Calculated properties

θ-CuAl2 (No. 140) ((100)-plane biaxial strain: +2.4%) was studied in HSE06, where its calculated band gap equals 0.00 eV. As measured, unstrained CuAl2 (CuAl2 type, I4/mcm) has a band gap of 0 eV (a metal, no gap).
In3BN2P2 (No. 156) (at 6 GPa) was studied in r2SCAN, where its lattice constant a equals 3.517 Å, its lattice constant c equals 12.10 Å, its density equals 5.702 g/cm³, its mean distance to the nearest neighbour equals 2.019 Å, its shortest distance from B to its first shell of neighbours equals 1.534 Å and its longest distance from B to its first shell of neighbours equals 1.534 Å.
Within HSE06+D3(BJ), Tl4Ga3InSe8 (No. 156) ((0001)-plane biaxial strain: +1%) is found to have a calculated band gap of 0.32 eV.
CrAgRb2I6 (No. 164) (ferromagnetically ordered) was studied in LAK, where its net magnetic moment equals 0.30 μB/atom.
scheelite-type PbWO4 (I41/a) was studied in PBEsol, where its volume equals 14.8 Å³/atom. As measured, PbWO4 (I41/a) has a volume of 15.04 Å³/atom (290 K, diffraction).
Within HSE06, In3CuSb2Se2 (No. 115) is found to have a calculated band gap of 0.19 eV.
SnGeSeTe (No. 160) was studied in vdW-DF3-opt1 (remark: doubtful: the gap is so narrow that the bands may be inverted), where its hole mass (harmonic mean over directions) equals 0.253 m_e.
Within GW (G0W0 from r2SCAN), SnLa2SrO6 (No. 146) (+2% equibiaxial strain in (0001), other strain components zero) is found to have a calculated smallest direct gap of 5.326 eV.
Al3CuRu4 (No. 166) was studied in PBEsol, where its volume equals 13.0 Å³/atom.
Zn3TiZr2 (No. 123) was studied in PBEsol, where its density of states within about 0.2 eV of the Fermi level equals 0.335 states/eV per atom, its shear modulus (Hill average) equals 51.62 GPa, its Young's modulus (Hill average) equals 135.5 GPa, its elastic constant C11 equals 152.4 GPa, its elastic constant C12 equals 101.0 GPa and its elastic constant C13 equals 106.6 GPa.
Within CHGNet 0.3.0 (machine-learned potential), MoW3O12 (No. 25) (at 12 GPa) is found to have a volume of 13.6 Å³/atom.
Within PBEsol, 1T-PdSe2 (No. 164) (uniaxial strain ε = -1% along [1-100]) is found to have a density of states within about 0.2 eV of the Fermi level of 0.410 states/eV per atom, a mean Fermi velocity of 5.739 10⁵ m/s, an energy relative to the unstrained cell of 0.508 meV/atom and a uniaxial stress, positive in tension of -0.893 GPa.
CuAu-ordered InCuS2 was studied in HSE06, where its lattice constant a equals 3.944 Å, its lattice constant c equals 5.516 Å, its density equals 4.694 g/cm³, its mean distance to the nearest neighbour equals 2.374 Å, its shortest distance from S to its first shell of neighbours equals 2.340 Å and its longest distance from S to its first shell of neighbours equals 2.477 Å. Experimentally, it has a = 3.932, c = 5.498 Å (single crystal, single-crystal X-ray diffraction). Experimentally, InCuS2 (tetragonal, I-42d) has a density of 4.73 g/cm³.
Within r2SCAN, Hf5Ge3 (No. 193) is found to have a calculated band gap of 0.00 eV. Experiment gives it a band gap of 0 eV (metallic, no gap).
Within PET-OMat-S (machine-learned potential), ScCoF6 (R-3) is found to have a shear modulus (Hill average) of 31.91 GPa, a Young's modulus (Hill average) of 67.46 GPa, an elastic constant C11 of 62.73 GPa, an elastic constant C12 of -18.46 GPa, an elastic constant C13 of 21.24 GPa and an elastic constant C33 of 84.20 GPa.
Within EAM (force field), AlPt5 (No. 123) is found to have a bulk modulus of 230 GPa.